Computed values

When ordered TaAs0.5P0.5 (space group Imm2) is calculated with DFT (PBE), the unit-cell parameter a is 3.381 Å, the unit-cell edge length b is 3.420 Å, the lattice parameter c is 11.60 Å, the density is 11.58 g/cm³, the average nearest-neighbour interatomic distance is 2.562 Å and the separation of the closest pair of atoms is 2.533 Å.

When Ag on the Pd site in CaPdBr6 (space group R-3) (site fraction 1/4) is calculated with DFT (PBE), the substitutional energy is 1.47 eV.

When Hf substituting for Nb (site 1 of 2) in NaLiNb2O6 (space group R3) (1 in 8) is calculated with DFT (PBE) (remark: doubtful), the net spin magnetisation per cell is 0.001 Bohr magnetons and the maximum local spin moment is 0.000 Bohr magnetons.

When Te on the As site (next to 4 Ga) in Ga2AlNAs2 (space group Imm2) (site fraction 1/10) is calculated with DFT (PBE), the calculated ε(lowest unoccupied) − ε(highest occupied) is 0.000 eV.

We ran WC on TiVZn6 (space group P4/mmm) and found that its DOS near EF (about ±0.4 eV) is 0.627 states/eV per atom.

We ran DFT (r2SCAN) on Al2PAs (space group Pm) and found that its mean nearest-neighbour (NN) distance of arsenic for a coordination number of 4 is 2.445 Å.

We ran DFT (r2SCAN) on Sn on the In site in LaCu2InO4 (space group P-1) (site fraction 1/4) and found that its substitutional energy is 1.17 eV.

We ran r2SCAN+D3(BJ) on an isolated sheet of Janus SnSSe (space group P3m1) (N = 2 layers) and found that its calculated band-gap energy is 1.10 eV. As measured, SnSSe (alloy, P-3m1) has a band gap of 1.59 eV (nanostructure, diffuse reflectance).

We ran r2SCAN+D4 on a (110) film of CsCl (about 14 Å thick, with I for the outermost Cl) and found that its electron affinity χ is 1.47 eV.

We ran DFT (PBEsol) on the (110) surface of D03 Fe3Ga (space group Fm-3m) (8.0 Å film) and found that its E_vac − EF is 4.81 eV.

We ran vdW-DF-cx on ordered Ta0.5Nb0.5N (11-20) (space group P-6m2) (5.8 Å thick layer) and found that its DOS near EF (about ±0.2 eV) is 0.616 states/eV per atom.

We ran DFT-LDA on α-quartz SiO2 (space group P3221) and found that its calculated band-gap energy is 5.48 eV. In experiments on it, the optical gap is 8.5 eV (the onset of absorption, not the exciton's peak, at 80 K, by optical absorption, on a single crystal).

When RuNiSi2 (100) (space group Pmn21) (6.0 Å thick layer) is calculated with PET-OMat-S (machine-learned potential), the surface energy is 1.80 J/m^2.

When Si4CGe3 (space group Amm2) is calculated with DFT (PBEsol), the DOS near EF (about ±0.4 eV) is 0.146 states/eV per atom.

When a (001) film of CaBr2 (about 11 Å thick, with Pb for the outermost Ca) is calculated with LAK, the VBM depth below vacuum is 6.47 eV.

We ran DFT (PBEsol) on Ag2InGaSe4 (100) (space group I-4) (6.0 Å thick layer) and found that its calculated minimum vertical band gap is 0.672 eV. When bulk AgGa0.5In0.5Se2 (alloy, I-42d) is measured, the band gap is 1.4 eV (optical transmission edge).